DFT results

Formula, Space group, Case, measured, Theory, Remark, Result
Co3Ni3Ge2Si2, Cm, -, -, PET-OMat-S (machine-learned potential), -, average volume per atom 12 Å3/atom
UAsTe, "P4/nmm, No. 129", ε_biax = +3% in the (001) plane, "unstrained UAsTe (I4/mmm): ordered moment 1.59 μB (for U, 4.2 K, neutron powder diffraction)", DFT (PBEsol), -, "DOS near E_F (about ±0.2 eV) 2.843 states/eV per atom; spin polarization near E_F 88.29 %; largest on-site spin moment 1.965 μB; strain energy 14.85 meV/atom; average in-plane normal stress (+ tensile, − compressive) 3.214 GPa"
TaNTe, "P4/nmm, No. 129", using the UNTe cell parameters, -, r²SCAN+D3(BJ), -, computed VBM–CBM gap 0.0 eV
AgCuGa₂Te₃Se, "Cm, No. 8", -, -, DFT (PBEsol), -, average volume per atom 27 Å3/atom
Ga₂SeS, "P6̄m2, No. 187", -, -, rev-vdW-DF2, -, average volume per atom 23 Å3/atom
FeBiO₄, "I4₁/a, No. 88", pressurized to 3 GPa, -, DFT (r2SCAN), -, average volume per atom 12 Å3/atom
TiCr₂AlC₂, "P6₃/mmc, No. 194", +2% uniaxial deformation along [0001], -, DFT (PBEsol), -, DOS near E_F (about ±0.4 eV) 0.685 states/eV per atom; spin polarization near E_F 10.98 %; largest on-site spin moment 0.531 μB; strain energy 4.044 meV/atom; axial stress under uniaxial loading (tensile positive) 6.020 GPa
Hf₂TaS₅Te, "Cm, No. 8", -, -, r²SCAN+D3(BJ), -, lattice constant a 18.61 Å; lattice parameter b 3.573 Å; c 6.177 Å; volumetric mass density 6.679 g/cc; mean nearest-neighbour (NN) spacing 2.531 Å; cell angle beta (conventional cell) 91.06 deg
ZnPb₂SnTe₄, "P2/m, No. 10", -, -, DFT (PBEsol), -, average volume per atom 30 Å3/atom
Fe₄Co₄N, "I4/mmm, No. 139", "[110], [001] shear strain component = +1.2%", -, DFT (PBEsol), -, net magnetization 1.7 μB per atom
Ni₂PtCu₄Al₃, "P3m1, No. 156", pressurized to 16 GPa, -, DFT (r2SCAN), -, lattice constant a 3.891 Å; c 9.595 Å; volumetric mass density 8.546 g/cc; mean nearest-neighbour (NN) spacing 2.321 Å; minimum first-shell coordination distance d_min of Pt 2.485 Å; longest center-to-vertex distance in the Pt coordination polyhedron 2.854 Å
ZrSi₂O₆, "C222, No. 21", pressurized to 5 GPa, -, SCAN, doubtful, hole effective mass m_h* harmonically averaged over directions 1.732 m0
MgRh₂S₄, "Fd3̄m, No. 227", using the MnRh₂S₄ cell parameters, -, vdW-DF2, -, bulk modulus B_0 99 GPa
InBiTa2O8, I-4, -, -, PBEsol+U, -, hole effective mass m_h* harmonically averaged over directions 1.775 m0
stillwellite-type PbBPO₅, -, ε_biax = +2.4% in the (101̄0) plane, "unstrained PbBPO5 (P3121): a = 6.91, c = 6.871 Å (X-ray diffraction)", DFT (r2SCAN), -, c 7.045 Å; volumetric mass density 5.566 g/cc; mean nearest-neighbour (NN) spacing 1.624 Å; minimum first-shell coordination distance d_min of P 1.505 Å; longest center-to-vertex distance in the P coordination polyhedron 1.591 Å; strain along the (101̄0) plane normal -1.618 %
YGaN₂, "R3̄m, No. 166", -, -, SevenNet-0 (machine-learned potential), without LO-TO splitting, highest optical phonon frequency at Γ 552 cm^-1
Pb₂Cd₆Se₄Te₃S, "Fmm2, No. 42", -, -, DFT (PBEsol), -, electron effective mass 0.24 m0
Hf4SnC2As, P-6m2, -, -, DFT (r2SCAN), -, reflectance (589 nm) 49.38 %; n at 589 nm 3.021; optical extinction coefficient at a wavelength of 589 nm 2.776; n at 193 nm 1.897; optical extinction coefficient at a wavelength of 193 nm 2.031
BaGe₇P₁₀, "P1, No. 1", -, -, rev-vdW-DF2, -, computed VBM–CBM gap 0.7 eV
Cu₂NbVO₆, "R3, No. 146", -4.5% uniaxial deformation along [0001], -, WC, doubtful, hole effective mass m_h* harmonically averaged over directions 2.683 m0
Tl4MnSnF12, R-3m, "+1% biaxial strain in the (0001) plane, other dimensions held", -, DFT (PBEsol), -, net magnetization 0.2 μB per atom
NiCo₂, "Fd3̄m, No. 227", using the RhCo₂ cell parameters, -, BEEF-vdW, -, DOS near E_F (about ±0.2 eV) 1.534 states/eV per atom; spin polarization near E_F -80.52 %; modulus of rigidity (Hill average) 59.99 GPa; isotropic Young's modulus in the Voigt–Reuss–Hill (VRH) scheme 155.8 GPa; stiffness matrix element C11 193.8 GPa; stiffness matrix element C12 96.31 GPa
Mn₂Cd₅Ga, "Pbam, No. 55", -, -, DFT (r2SCAN), -, net magnetization 1.0 μB per atom
LaSiTe₃, "P3̄1m, No. 162", -, -, MACE-MPA-0+D3(BJ) (machine-learned potential), -, bulk modulus B_0 19 GPa